When TiCoCu₂ [P4mm, no. 99] is calculated with optB88-vdW (remark: doubtful), the electronic DOS in a window of about ±0.2 eV centered on the Fermi energy is 0.625 states/eV per atom.

We ran PBEsol on body-centered cubic Nb (at p = 3 GPa) and found that its electronic DOS in a window of about ±0.2 eV centered on the Fermi energy is 1.471 states/eV per atom, its mean magnitude of the group velocity on the Fermi surface is 5.776 10⁵ m/s, its directionally averaged bare plasma frequency is 9.529 eV and its orientationally averaged ρλ figure of merit is 3.801 10⁻¹⁶ Ω m². Experimentally, Nb (Im-3m) at ambient pressure has a plasma energy of 7.21 eV (from infrared Drude fit, optical) and a product of resistivity and mean free path of 3.72 10⁻¹⁶ Ω m² (the material constant of Mayadas et al.).

We ran PBE+D3 on Be [P6₃/mmc, no. 194] (at p = 10 GPa) and found that its electronic DOS in a window of about ±0.2 eV centered on the Fermi energy is 0.055 states/eV per atom, its directionally averaged bare plasma frequency is 5.903 eV, its ħω_p,ab is 6.333 eV, its ħω_p,c is 4.931 eV, its orientationally averaged ρλ figure of merit is 18.19 10⁻¹⁶ Ω m² and its (ρλ)_ab is 16.12 10⁻¹⁶ Ω m².

When B2 LaAg is calculated with PBEsol, the electronic DOS in a window of about ±0.2 eV centered on the Fermi energy is 1.065 states/eV per atom, the mean magnitude of the group velocity on the Fermi surface is 4.676 10⁵ m/s, the directionally averaged bare plasma frequency is 5.210 eV and the orientationally averaged ρλ figure of merit is 10.13 10⁻¹⁶ Ω m².